Formula  Symmetry  System  Theory  Remark  Result  experiment
tetragonal HfO₂  -  -  r²SCAN  doubtful: it includes the strain energy of another functional's geometry  formation energy from the elements -3.87 eV/atom  HfO2 (phase not stated): formation enthalpy = -273.6 kcal/mol, or -3.955 eV/atom (298.15 K, combustion calorimetry)
(110) MgAg₂La surface  Fm-3m  5.0 Å thick film  PBEsol  -  surface formation energy 0.85 J m-2  -
Os₂Ru₂GeSn₃  P1  -  HSE06  -  calculated energy gap 0.38 eV  -
HgZnSSe  Pmm2  I_Se center, sublattice concentration 1/8  PBEsol  -  ΔE_sub 0.67 eV  -
LiCu₃  Fmmm  neutral V_Cu center (site 2 of 2), -0.5% biaxial strain in the (110) plane, 32-atom supercell  PBE  -  density of states N(E) averaged over approximately E_F ± 0.4 eV 0.323 states/eV per atom  -
(010) fergusonite YNbO₄ surface  -  16.4 Å thick film  HSE06@PBE  -  calculated energy gap 5.31 eV  bulk YNbO4 (monoclinic fergusonite, C2/c): band gap = 4.55 eV (powder, UV-vis diffuse reflectance)
CsOs₂O₆  I4₁/amd  neutral V_O center, 36-atom supercell, referenced to the pure elements  r²SCAN  doubtful  E_f 2.95 eV  -
(111) fluorite-type SrCl₂ surface  -  12.0 Å thick film  PBEsol  doubtful  avg. NN distance r_NN 2.990 angstrom; shortest interatomic distance 2.975 angstrom  -
Ga₂AlAs₃  Imm2  -  rSCAN  -  calculated lowest direct band-gap energy E_dir 1.392 eV  -
LiTi3S6  P-3m1  neutral Li vacancy, 40-atom cell  PBE+D3(BJ)  -  density of states N(E) averaged over approximately E_F ± 0.4 eV 0.316 states/eV per atom  -
BiSb5Se9  -  sheet  optB88-vdW  doubtful: the cell and its end members may not have kept one structure  ΔE_mix vs. isostructural 2D Bi₂Se₃ and 2D Sb₂Se₃ -0.614 meV atom⁻¹  -
TiO₂  Pnma  -  PBEsol  -  calculated energy gap 3.09 eV  TiO2 (phase not stated): band gap = 3.15 eV (approximate)
ScTiCN  R3m  -  PET-OMAD-S (machine-learned potential)  -  formation energy from the elements -1.39 eV/atom  -
In₂AlGaSb₄  I-42m  -  PBE+D3(BJ)  -  modulus of rigidity (Hill average) 22.58 GPa; Young's modulus (Voigt–Reuss–Hill average) 57.50 GPa; maximum zone-centre phonon frequency ω_max of the modelled cell 291.1 1/cm; InAlSb₂–InGaSb₂ mixing energy (P-4m2 endmembers as reference) 1.871 meV atom⁻¹; polycrystalline Poisson's ratio ν (Hill average) 0.274; H_V (empirical estimate) 3.409 GPa  -
(010) AgBi₂S₃Br surface  P2₁/m  8.0 Å thick film  PBEsol  -  surface formation energy 0.37 J m-2  -
TaMoS3Se  P3m1  Sc substituting for Ta, 1 in 4  r²SCAN+D3(BJ)  -  density of states N(E) averaged over approximately E_F ± 0.4 eV 0.211 states/eV per atom  -
SrCaC₂H₄O₆Cl₂  Cm  -  MACE-MPA-0 (machine-learned potential)  -  mean atomic volume 13.4 Å³/atom  -
(11-20) GaAlNAs surface  P3m1  7.2 Å thick film  PBE  -  EA 4.52 eV  -
(001) ordered MnSi₀.₅Ge₀.₅ surface  P2₁  13.8 Å thick film  r²SCAN  doubtful  E_vac − E_F 4.51 eV  -
Na  P63/mmc  (0001) surface, 9.3 Å film  EAM (force field)  -  surface formation energy 0.13 J m-2  Na (bcc, Im-3m): mean surface energy = 0.273 J/m² (polycrystal, ultrasonic measurement)
3C-SiC  F-43m  (110) surface, 9.3 Å film, hydrogen-capped  HSE06@PBE  -  calculated lowest direct band-gap energy E_dir 2.982 eV  bulk SiC (cubic, F-43m): smallest direct gap = 6.0 eV (300 K)
(110) MgAgAs-type TiPtGe surface  -  12.5 Å thick film  optB88-vdW  -  EA 4.41 eV  -
rocksalt KCl  Fm-3m  neutral V_Cl center, periodic cell with 32 atoms  PBE  -  mean radial shift ⟨Δr⟩ of the defect's first neighbours (negative if inward) 0.027 angstrom; maximum atomic displacement in the host lattice 0.027 angstrom  -
wurtzite ZnTe  P63mc  (10-10) surface, 7.5 Å film  WC  doubtful: it includes the strain energy of another functional's geometry  surface formation energy 0.36 J m-2  ZnTe (F-43m): surface energy = 0.56 J/m² ((110) face, fracture energy, fracture experiments)